First-principles data

- HfTi2GaB [P4/mmm]: AM05 average volume per atom 16.0 Å³ per atom
- wurtzite GaSb [P63mc]: DFT-r2SCAN average volume per atom 28.8 Å³ per atom
- Ru₂SrAs₂ [I4/mmm, #139]: SevenNet-0 (machine-learned potential) average volume per atom 20.1 Å³ per atom
- Ca3Cu2 [Immm]: DFT-r2SCAN average volume per atom 27.3 Å³ per atom
- wurtzite AlP [P63mc]: PBEsol+D3 average volume per atom 20.5 Å³ per atom
- AlB2-type magnesium diboride: BEEF-vdW average volume per atom 9.6 Å³ per atom [lab value: volume = 9.68 Å³/atom (diffraction)]
- PtZrS₃Se [Cm, #8]: rVV10 average volume per atom 22.3 Å³ per atom
- SnIn [P4/mmm, #123], under 4 GPa pressure: MACE-MPA-0 (machine-learned potential) (remark: doubtful: it relaxed to a cell whose proportions differ from the given one's by over 8%) average volume per atom 25.4 Å³ per atom
- ScSrPO [Pmc2₁, #26]: DFT-r2SCAN average volume per atom 23.8 Å³ per atom
- CdZnPtRh [Pmmm, #47]: MS0 average volume per atom 15.0 Å³ per atom
- NiPt5Fe2 [I4/mmm], -3.6% biaxial strain in the (001) plane: HISS average volume per atom 14.0 Å³ per atom
- C₂INO [P1̄, #2], under 8 GPa pressure: PET-OMat-S+D3(BJ) (machine-learned potential) average volume per atom 14.5 Å³ per atom
- In₂Sc₂O [R3̄m, #166]: DFT-PBEsol average volume per atom 18.2 Å³ per atom
- MgHg₆S₂Se₅ [R3m, #160]: vdW-DF2 average volume per atom 31.9 Å³ per atom
- CaSn2 [P-3m1], +1.5% uniaxial strain along [11-20]: optPBE-vdW average volume per atom 31.1 Å³ per atom
- Nb3Co2Cu [P-3m1], +1% uniaxial strain along [11-20]: MACE-MPA-0 (machine-learned potential) average volume per atom 14.6 Å³ per atom
- Ru₄La₂Si₃GeN₂ [Amm2, #38]: DFT-PBEsol average volume per atom 16.1 Å³ per atom
- α-Zn2V2O7 [C2/c]: DFT-PBEsol average volume per atom 13.2 Å³ per atom [lab value: Zn2V2O7 (C2/m): volume = 12.71 Å³/atom (diffraction)]
- bismuth oxyselenide [I4/mmm, #139], +1% [001] uniaxial strain: DFT-PBEsol average volume per atom 18.3 Å³ per atom [lab value: unstrained Bi2O2Se (I4/mmm): volume = 18.49 Å³/atom (diffraction)]
- V₂CSn [R3̄m, #166]: optB86b-vdW average volume per atom 13.6 Å³ per atom
- MgCa₂Te₂S [Immm, #71]: SevenNet-0 (machine-learned potential) average volume per atom 28.2 Å³ per atom
- PdYLiSi [F4̄3m, #216]: DFT (LDA) average volume per atom 15.8 Å³ per atom
- Zr₂CB [Pmma, #51]: BEEF-vdW average volume per atom 13.9 Å³ per atom
- nickel germanide [P4/nmm, #129]: DFT-PBEsol average volume per atom 12.8 Å³ per atom [lab value: NiGe (Pnma): volume = 13.40 Å³/atom (diffraction)]
- SnSr₂ [Fm3̄m, #225], under 4 GPa pressure: PET-MAD-S 1.6 (machine-learned potential) average volume per atom 37.6 Å³ per atom [lab value: SnSr2 (Pnma) at ambient pressure: volume = 37.95 Å³/atom (diffraction)]
- Ru4Ni2AlIn5 [I4/mmm]: MACE-MPA-0 (machine-learned potential) average volume per atom 16.0 Å³ per atom
- HgCu₂SiSeS₂Te [Cm, #8], -0.5% [100] uniaxial strain: DFT-PBEsol average volume per atom 21.6 Å³ per atom
- SnGe3 [P-4m2]: DFT-PBEsol average volume per atom 25.7 Å³ per atom
- BeRb₄P₂ [R3̄m, #166]: DFT-PBEsol average volume per atom 34.9 Å³ per atom
- Ag4InBi3Sb4 [Pm]: optB88-vdW average volume per atom 25.8 Å³ per atom
- AlCuCOCl₄ [P1̄, #2], +0.5% [100] uniaxial strain: DFT (LDA) average volume per atom 21.1 Å³ per atom [lab value: unstrained AlCuCOCl4 (P-1): volume = 24.41 Å³/atom (298 K, diffraction)]
- ZrZn₂O₄ [Imma, #74]: SevenNet-0 (machine-learned potential) average volume per atom 12.3 Å³ per atom